Simulation summary

Pb2GaVO6 [P4/mmm, #123], at 4 GPa | PBEsol | computed E_gap 0.00 eV
Pt3Ni3Sn2 [P-4m2, #115] | RPBE | computed E_gap 0.00 eV
HfZrS2Se2 [P-3m1], -1% biaxial strain in the (0001) plane | PBE+D3(BJ) | (0001) out-of-plane strain 0.553 %
Gd3InO6 [R-3, #148] | PBE+U | formation enthalpy -3.40 eV atom⁻¹
CdZn4S5 [R3m] | PBEsol | mh* (harmonic average over directions) 0.493 m_e
Bi2Te2S [R-3m, #166], +3.6% biaxial strain in the (0001) plane | PET-OMAD-S+D3(BJ) (machine-learned potential) | elastic strain energy 12.62 meV/atom | ⟨σ∥⟩ (tension positive) 1.797 GPa
NiSi [Pmmn, #59], +1.2% biaxial strain in the (100) plane | PBEsol | lowest q = 0 optical phonon frequency ν_opt (minus sign if imaginary) 174.7 cm⁻¹
MnGa4 [Im-3m, #229] | PBE | mean atomic volume 17.6 Å3/atom
YGaN2 [R-3m] | PBE | mh* (harmonic average over directions) 0.688 m_e
ZnCdCuO3 [P4mm, #99] | r²SCAN+rVV10 | mean atomic volume 12.6 Å3/atom
GaBP2 [R3m], +1% uniaxial strain along [0001] | PBEsol | lowest q = 0 optical phonon frequency ν_opt (minus sign if imaginary) 125.4 cm⁻¹
Y3TiN4 [Pm-3m, #221] | PBE | formation enthalpy -1.56 eV atom⁻¹
AsGa2BN4 [Pm] | optB88-vdW | mh* (harmonic average over directions) 0.880 m_e
CuGaO2 [P3m1], at 4 GPa | PBEsol+U | computed E_gap 0.00 eV [measured: CuGaO2 (delafossite) at ambient pressure: optical gap 3.6 eV (direct absorption edge)]
WFe [Cmmm, #65], -1% uniaxial strain along [001] | PBEsol | average DOS within approximately ±0.4 eV of the Fermi level 0.857 states/eV per atom | maximum site-projected spin moment 1.855 Bohr magnetons | elastic strain energy 1.055 meV/atom | uniaxial stress σ (positive in tension) -2.487 GPa
AlB2N3 [Amm2, #38], at 3 GPa | HSE06@PBE | computed direct band gap 3.722 eV
SrFCl [P63/mmc], on the lattice of SrFBr | PBEsol | lowest q = 0 optical phonon frequency ν_opt (minus sign if imaginary) 26.61 cm⁻¹
Cr2OTeCl2 [Pmm2, #25] | rev-vdW-DF2 | average DOS within approximately ±0.2 eV of the Fermi level 0.598 states/eV per atom | spin polarization near EF 90.87 % | maximum site-projected spin moment 3.557 Bohr magnetons
SnGe2Se3 [Cm, #8] | PBE | computed direct band gap 0.357 eV
beta-Si3N4 [P6_3/m, #176] | r2SCAN (remark: doubtful: it includes the strain energy of another functional's geometry) | formation enthalpy -1.33 eV atom⁻¹ [measured: formation enthalpy -828 kJ/mol (powder, 298.15 K, fluorine combustion calorimetry)]
Pb2Bi2Te5 [Cm, #8] | PET-MAD-S 1.6 (machine-learned potential) (remark: without LO-TO splitting) | top zone-centre optical mode 118 cm⁻¹
MoZrS4 [Cmmm, #65], at 3 GPa | r2SCAN | average DOS within approximately ±0.2 eV of the Fermi level 0.727 states/eV per atom
VNb2GeSi5 [I4mm, #107], at 6 GPa | PBE | unit cell dimension a 3.219 Å | c-axis length 24.33 Å | crystal density 5.927 g/cm³ | mean NN distance 2.612 Å | shortest Si nearest-neighbour distance 2.559 Å | longest Si–X distance (X = first-shell neighbor) 2.812 Å
Ag2BiGaO4 [P-3m1, #164] | LDA | mean atomic volume 14.3 Å3/atom